DFT results

Formula & Symmetry & System & Method & Remark & Result & experiment \\
\hline
tetragonal Ti3Ru2Au(110) slab & P4/mmm & 8.6 Å film & DFT-PBEsol & - & surface energy per unit area 2.20 J m-2 & - \\
tetragonal Sr2MgGa3Sn4 & P-4m2 & neutral missing Sn atom (V_{Sn}) (site 3 of 3), 30-atom cell & MS-B86bl & doubtful: a label or description may not fit the structure that was computed & electronic DOS in a window of about ±0.4 eV centered on the Fermi energy 0.424 states/eV per atom & - \\
TiPtO4 & I41md & F substituting for O (next to 2 Pt and 1 Ti), 1 in 24 & DFT-r2SCAN & - & energy of substitution -0.05 eV & - \\
Mg3Hg2Se5 & I-4m2 & (100) surface, 4.3 Å film & DFT-PBEsol & - & calculated direct gap E_g,dir 1.567 eV & - \\
Li2VGeO5 & P4/nmm & Pb substituting for Ge, 1 in 4 & r2SCAN+rVV10 & - & total spin magnetic moment of the cell 2 μB; largest on-site spin moment 0.418 μB & - \\
MgZnS2 & Pnma & (100) surface, 9.4 Å film & mBEEF & - & electron affinity 3.23 eV & - \\
trigonal ordered PtSe1.6Te0.4 & P3m1 & - & r2SCAN+D3(BJ) & - & electronic DOS in a window of about ±0.4 eV centered on the Fermi energy 0.290 states/eV per atom & - \\
tetragonal Ti3Nb2Ru5(110) slab & P4/mmm & 6.5 Å film & DFT-HSE06 & doubtful & electronic DOS in a window of about ±0.2 eV centered on the Fermi energy 0.498 states/eV per atom & - \\
SnSiGe2 & P3m1 & Mn substituting for Si (next to 1 Ge and 3 Si), 1 in 8 & DFT-PBEsol & - & lattice parameter a 4.078 angstrom; unit-cell parameter c 13.64 angstrom; average nearest-neighbor distance at the 4-coordinate dopant site 2.411 angstrom; relative change in mean atomic volume -0.224 % & - \\
alpha-arsenic(III) telluride & C2/m & Cd substituting for As (Cd_{As}) (6-fold site), 1 in 12 & HSE06+D3(BJ) & doubtful: it includes the strain energy of another functional's geometry & energy of substitution -0.16 eV & - \\
orthorhombic Ti2CrCN2 & Immm & neutral N interstitial (N_{i}), 30-atom cell, from the pure elements & DFT-r2SCAN & - & E_f 3.66 eV & - \\
orthorhombic Ta2TiC3 & Pmmm & neutral Ti antisite on the Ta site (Ti_{Ta}) (site 2 of 3), 48-atom cell, from the pure elements & r2SCAN+SOC & doubtful: it includes the strain energy of another functional's geometry & E_f -0.62 eV & - \\
B2 IrAl & Pm-3m & Pb substituting for Al, 12.5% Pb & DFT-r2SCAN & - & lattice parameter a 3.048 angstrom; average nearest-neighbor distance at the 8-coordinate dopant site 2.711 angstrom; relative change in mean atomic volume 5.685 % & - \\
Co2Pt2NiAl5 & Amm2 & - & DFT-HSE06 & - & calculated band gap 0.00 eV & - \\
Sc4AsP2Se & P4/mmm & - & DFT-HSE06 & - & average volume per atom 19.4 Å3/atom & - \\
rhombohedral YZnAsO(11-20) slab & R-3m & 7.8 Å film & DFT (LDA) & - & calculated band gap 1.18 eV & bulk YZnAsO (P4/nmm): band gap = 1.9 eV (optical) \\
CsCl-type cobalt monosilicide & - & Fe substituting for Si (Fe_{Si}), 1 in 16 & r2SCAN+rVV10 & - & energy of substitution -0.54 eV & - \\
orthorhombic Ni2Al & Pnma & - & PET-OMat-S (machine-learned potential) & - & bulk modulus K 173 GPa & - \\
orthorhombic iridium monoboride(100) slab & Cmcm & 6.0 Å film & DFT-HSE06 & - & vacuum work function 4.98 eV & - \\
monoclinic Fe4Pt3Cu2 & C2/m & - & PBEsol+DMFT & - & calculated band gap 0.00 eV & - \\
CdSe & Fm-3m & Fe substituting for Cd, 1 in 16 & DFT-HSE06 & - & total spin magnetic moment of the cell 4.811 μB; largest on-site spin moment 3.832 μB & - \\
rhombohedral Ti7VC4 & R3m & - & DFT-PBEsol & - & E_f -0.69 eV/atom & - \\
trigonal CsRbPtC2(11-20) slab & P3m1 & 11.0 Å film & rev-vdW-DF2 & doubtful: it includes the strain energy of another functional's geometry & surface energy per unit area 0.36 J m-2 & - \\
tetragonal IrPd2Zn5(100) slab & I4/mmm & 7.8 Å film & r2SCAN+D3(BJ) & - & vacuum work function 4.49 eV & - \\